Compound; Space group; System; Functional; Result; expt.
Zr3AlC2 MAX phase; P63/mmc; -; DFT (PBE); "mass density 5.603 g/cm^3; average nearest-neighbor distance ⟨dNN⟩ 2.417 Å; unit cell dimension a 3.338 Å; lattice parameter c 19.95 Å; mean first-shell distance ⟨R⟩ for the Zr site 2.326 Å"; density = 5.77 g/cm³ (theoretical density from lattice parameters), a = 3.329, c = 20.011 Å (312 MAX phase, ceramic, XRD)
Al3B3N5Sb; Amm2; -; rev-vdW-DF2; "mass density 3.354 g/cm^3; average nearest-neighbor distance ⟨dNN⟩ 1.640 Å; unit cell dimension a 6.410 Å; cell length b 2.755 Å; lattice parameter c 17.11 Å; mean first-shell distance ⟨R⟩ for the Sb site 2.098 Å"; -
O3-NaTiO2; -; -; DFT (PBEsol); "mass density 4.114 g/cm^3; average nearest-neighbor distance ⟨dNN⟩ 2.127 Å; unit cell dimension a 2.956 Å; lattice parameter c 16.46 Å; mean Ti-site bond distance (CN = 6) 2.058 Å"; a = 3.037, c = 16.26 Å (powder XRD)
Sc2HfSiO7; Cm; -; DFT (PBE); "mass density 4.617 g/cm^3; average nearest-neighbor distance ⟨dNN⟩ 1.835 Å; unit cell dimension a 6.573 Å; cell length b 8.766 Å; lattice parameter c 5.217 Å; β (conventional cell) 102.2 degrees"; -
ordered Mg0.8Cd0.2S; R3m; -; DFT (PBE); "mass density 2.598 g/cm^3; average nearest-neighbor distance ⟨dNN⟩ 2.472 Å; unit cell dimension a 4.060 Å; lattice parameter c 49.69 Å; mean S-site bond distance (CN = 4) 2.486 Å"; -
BaZrO2Cl2; P4mm; -; DFT (PBEsol); "mass density 4.908 g/cm^3; average nearest-neighbor distance ⟨dNN⟩ 2.490 Å; unit cell dimension a 3.792 Å; lattice parameter c 7.797 Å; mean Zr-site bond distance (CN = 4) 2.067 Å"; -
InBN2; P-6m2; -; rev-vdW-DF2; "mass density 3.778 g/cm^3; average nearest-neighbor distance ⟨dNN⟩ 1.870 Å; unit cell dimension a 3.238 Å; lattice parameter c 7.436 Å; mean In-site bond distance (CN = 3) 1.870 Å"; -
Y2MgSe4; Fd-3m; -; DFT (PBE); "mass density 4.317 g/cm^3; average nearest-neighbor distance ⟨dNN⟩ 2.692 Å; unit cell dimension a 11.68 Å; mean Mg-site bond distance (CN = 4) 2.622 Å"; a = 11.571 Å (powder XRD)
BaAg2Se2; I4/mmm; -; DFT (PBE); "mass density 6.684 g/cm^3; average nearest-neighbor distance ⟨dNN⟩ 2.925 Å; unit cell dimension a 4.236 Å; lattice parameter c 14.15 Å; mean Ag-site bond distance (CN = 4) 2.793 Å"; -
ordered Hf0.5Zr0.5O2; P4/nbm; -; r2SCAN meta-GGA; "mass density 8.417 g/cm^3; average nearest-neighbor distance ⟨dNN⟩ 2.080 Å; unit cell dimension a 5.095 Å; lattice parameter c 5.071 Å; mean Zr-site bond distance (CN = 4) 2.058 Å"; -
In5AlN3Sb3; Pm; -; DFT (PBE); "mass density 5.622 g/cm^3; average nearest-neighbor distance ⟨dNN⟩ 2.292 Å; unit cell dimension a 8.157 Å; cell length b 3.365 Å; lattice parameter c 10.85 Å; β (conventional cell) 91.28 degrees"; -
RbCaHfNbO6; F-43m; -; DFT (PBEsol); "mass density 6.161 g/cm^3; average nearest-neighbor distance ⟨dNN⟩ 2.167 Å; unit cell dimension a 8.100 Å; mean Rb-site bond distance (CN = 12) 2.864 Å"; -
cubic LaAlO3; Pm-3m; -1% uniaxial strain along [110]; DFT (PBE); "mass density 6.446 g/cm^3; average nearest-neighbor distance ⟨dNN⟩ 2.055 Å; minimum first-shell distance around La 2.669 Å; largest La–ligand distance in the first coordination shell 2.698 Å; average Poisson strain 0.221 %"; unstrained LaAlO3 (perovskite, R-3c): density = 6.532 g/cm³ (from unit-cell volume)
half-Heusler ZrCoBi; -; biaxial ε∥ = +4.5%, (110) plane; r2SCAN meta-GGA; "mass density 9.563 g/cm^3; average nearest-neighbor distance ⟨dNN⟩ 2.658 Å; minimum first-shell distance around Bi 2.693 Å; largest Bi–ligand distance in the first coordination shell 2.767 Å; εzz (z normal to the (110) plane) -3.451 %"; -
V2NP; R-3m; -; DFT (PBE); "mass density 5.424 g/cm^3; average nearest-neighbor distance ⟨dNN⟩ 2.148 Å; unit cell dimension a 3.020 Å; lattice parameter c 17.08 Å; mean V-site bond distance (CN = 3) 2.023 Å"; -
ordered Mg0.5Zn0.5Au3; P4/mmm; -; r2SCAN meta-GGA; "mass density 15.55 g/cm^3; average nearest-neighbor distance ⟨dNN⟩ 2.866 Å; unit cell dimension a 4.112 Å; lattice parameter c 8.031 Å; mean Au-site bond distance (CN = 12) 2.885 Å"; -
Sr2ZrSnO6; Fm-3m; -; DFT (PBEsol); "mass density 5.811 g/cm^3; average nearest-neighbor distance ⟨dNN⟩ 2.212 Å; unit cell dimension a 8.193 Å; mean Sr-site bond distance (CN = 3) 2.897 Å"; -
WTaS4; P-3m1; -; PBE+D3(BJ); "mass density 7.532 g/cm^3; average nearest-neighbor distance ⟨dNN⟩ 2.436 Å; unit cell dimension a 3.228 Å; lattice parameter c 24.09 Å; mean Ta-site bond distance (CN = 6) 2.450 Å"; -
ZrFe6Ga6; Immm; -; DFT-LDA; "mass density 8.450 g/cm^3; average nearest-neighbor distance ⟨dNN⟩ 2.471 Å; unit cell dimension a 4.872 Å; cell length b 8.139 Å; lattice parameter c 8.372 Å; mean Zr-site bond distance (CN = 20) 3.021 Å"; -
Sc4AlBN6; P3m1; -; DFT (PBEsol); "mass density 3.406 g/cm^3; average nearest-neighbor distance ⟨dNN⟩ 1.912 Å; unit cell dimension a 3.353 Å; lattice parameter c 15.11 Å; mean Sc-site bond distance (CN = 4) 2.061 Å"; -
SiI3 (hexaiododisilane); C2/m; -; r²SCAN+D3(BJ); "mass density 4.035 g/cm^3; average nearest-neighbor distance ⟨dNN⟩ 2.416 Å; unit cell dimension a 7.205 Å; cell length b 12.45 Å; lattice parameter c 7.879 Å; β (conventional cell) 107.8 degrees"; -
skutterudite LaRu4Sb12; -; -; DFT (PBEsol); "mass density 8.410 g/cm^3; average nearest-neighbor distance ⟨dNN⟩ 2.653 Å; unit cell dimension a 9.250 Å; mean Sb-site bond distance (CN = 4) 2.770 Å"; a = 9.27 Å (filled skutterudite)
H3GaO3; P21/c; -; PBE+D3(BJ); "mass density 3.639 g/cm^3; average nearest-neighbor distance ⟨dNN⟩ 1.130 Å; unit cell dimension a 4.762 Å; cell length b 8.992 Å; lattice parameter c 5.266 Å; β (conventional cell) 102.2 degrees"; H3GaO3 (söhngeite, Im-3): density = 3.847 g/cm³ (X-ray density)
PdCo2; P63/mmc; -; DFT (PBE); "mass density 9.677 g/cm^3; average nearest-neighbor distance ⟨dNN⟩ 2.457 Å; unit cell dimension a 4.185 Å; lattice parameter c 5.074 Å; mean first-shell distance ⟨R⟩ for the Co site 2.661 Å"; -